Compound; Symmetry; System; Functional; Result; experimental value
Pt; Im-3m; -; GGA-PBE; cell volume per atom 15.8 Å³ per atom; Pt (Fm-3m): volume = 15.08 Å³/atom (diffraction)
CaSnO2; -; 2D sheet, biaxial in-plane strain ε = -1.6%; HSE06@PBE; computed band gap 2.64 eV; -
AlB5N6; P-62m; biaxially strained by +3% in the (0001) plane; GFN1-xTB (tight binding); computed band gap 1.88 eV; -
TaSe2; -; 2D sheet, biaxial in-plane strain ε = +2%; r²SCAN; computed band gap 0.00 eV; -